wurtzite ZnO (P63mc) / SevenNet-l3i5+D3(BJ) (machine-learned potential) / volume 12.2 Å^3/atom; vs measured: volume 11.80 Å³/atom (diffraction)
half-Heusler MgAuSn (F-43m) / r2SCAN / volume 22.2 Å^3/atom; vs measured: volume 21.95 Å³/atom (diffraction)
hexagonal tungsten mononitride (No. 187) / PBEsol+SOC / volume 10.0 Å^3/atom; vs measured: volume 10.23 Å³/atom (diffraction)
PtNiGe$_2$ (No. 26), +2.4% biaxial strain in the (001) plane / PBE / volume 15.6 Å^3/atom
GeIn2S2Te2 (R3m), at 1.5 GPa / rVV10 / volume 25.9 Å^3/atom
CoNi2Si6 (Immm), -1.6% biaxial strain in the (001) plane / LDA / volume 12.3 Å^3/atom
HfMo2N3 (C2/m), -1.6% uniaxial strain along [010] / r2SCAN / volume 10.5 Å^3/atom
KLaAl$_2$As$_2$ (No. 6) / PET-OMAD-S (machine-learned potential) / volume 30.5 Å^3/atom
Cr3B4 (Immm) / PBE / volume 8.0 Å^3/atom; vs measured: volume 8.20 Å³/atom (diffraction)
BiRuFe2O6 (R3) / SevenNet-l3i5 (machine-learned potential) / volume 12.3 Å^3/atom
TiWO$_5$ (No. 38) / PBEsol / volume 12.9 Å^3/atom
Li$_6$CS (No. 187) / PBE / volume 12.5 Å^3/atom
InBi (indium monobismuthide) (No. 59), -2% biaxial strain in the (001) plane / PBEsol / volume 28.5 Å^3/atom; vs measured: unstrained InBi (P4/nmm): volume 29.88 Å³/atom (diffraction)
CrMnSi2 (Pmn21) / PET-OMat-S (machine-learned potential) / volume 11.9 Å^3/atom
Pd3Nb2Se8 (Pbam), +2% biaxial strain in the (001) plane / PET-MAD-S 1.6 (machine-learned potential) / volume 24.6 Å^3/atom
Ge3Sn3Si2 (Cm), at 3 GPa / vdW-DF2 / volume 29.9 Å^3/atom